[PET-OMat-S+D3(BJ) (machine-learned potential)] LiBGeO4 [I-4]: cell volume per atom = 10.1 Å³/atom [measured: volume = 9.99 Å³/atom (diffraction)]
[DFT-PBEsol] monoclinic ordered Cd0.75Hg0.25S [Cm]: cell volume per atom = 25.0 Å³/atom